Simulation summary

At the rev-vdW-DF2 level, SnSiC₂ (space group P6̄m2, #187) (remark: without LO-TO splitting) shows a maximum zone-center phonon frequency (no LO-TO splitting) of 885 cm⁻¹.

According to PET-MAD-S 1.6 (machine-learned potential), 15R-zinc sulfide (space group R3m, #160) has a ΔH_f of -1.02 eV per atom. When ZnS (phase not stated) is measured, the formation enthalpy is -205.6 kJ/mol (298 K).

At the GGA-PBE level, Ba2SbI (space group P4/mmm) shows a near-Fermi-level density of states (DOS, window half-width ≈ 0.2 eV) of 0.166 states/eV per atom.

At the GGA-PBEsol level, Pb₂Cd₃S₄Se (space group Imm2, #44) (under biaxial strain of -0.75% in the (001) plane) shows an atomic volume of 28.9 Å³ per atom.

At the GFN1-xTB (tight binding) level, SnSi₇ (space group R3, #146) (external pressure of 4.5 GPa) (remark: without LO-TO splitting) shows a maximum zone-center phonon frequency (no LO-TO splitting) of 496 cm⁻¹.

At the GGA-PBE level, CuAg₂TeS₃Br (space group Cm, #8) (remark: doubtful) shows an average electronic part of the relative permittivity of 8.586.

According to DFT-LDA, AlBN₂ (space group P3m1, #156) has an atomic volume of 8.0 Å³ per atom.

According to GGA-PBEsol, Ba₂SnPbO₆ (space group P4/mmm, #123) (biaxially strained by -3% in the (100) plane, cell otherwise fixed) has a strain-induced change in total energy of 31.04 meV atom⁻¹ and a ⟨σ_∥⟩ (tension positive) of -11.91 GPa.

According to GGA-PBEsol, AgTaAs2 (space group R-3m) has a ρ_calc of 10.07 g/cm^3, a mean NN distance of 2.687 Å, a lattice parameter along the a axis of 3.203 Å, a lattice parameter c of 24.42 Å and a mean As-site bond distance (CN = 3) of 2.621 Å.

At the GGA-PBEsol level, GeBi2S2Te2 (space group I-4m2) shows an atomic volume of 27.2 Å³ per atom.

At the GGA-PBEsol level, GeSiO4 (space group Cmmm) (+1% uniaxial strain along [001]) shows a theoretical E_g^dir of 2.797 eV.

According to mBJ, Al₃PAs₂ (space group Cc, #9) has a direction-averaged hole mass m_h (harmonic mean) of 0.351 m0.

According to DFT-LDA, HfSi (space group Cmmm) has an atomic volume of 16.6 Å³ per atom. As measured, HfSi (Pnma) has a volume of 16.97 Å³/atom (diffraction).

At the HSE06@PBE level, a free-standing 2D crystal of ZrSSe shows a theoretical band gap of 1.51 eV.

According to GGA-PBEsol, CuAu-ordered InGaSb₂ (space group P4̄m2, #115) has a C44 of 30.09 GPa, a Poisson's ratio ν_H in the Hill approximation of 0.286, an estimated Vickers hardness (empirical correlation) of 3.506 GPa, a speed of sound (longitudinal, polycrystalline) of 3.710 km/s, a polycrystalline transverse sound velocity of 2.031 km/s and a Θ_D (elastic) of 213.3 K.

At the GGA-PBEsol level, InAl₃N₄ (space group P3m1, #156) (under biaxial strain of -1.5% in the (0001) plane) shows a strain-induced change in total energy of 6.439 meV atom⁻¹ and a ⟨σ_∥⟩ (tension positive) of -5.897 GPa.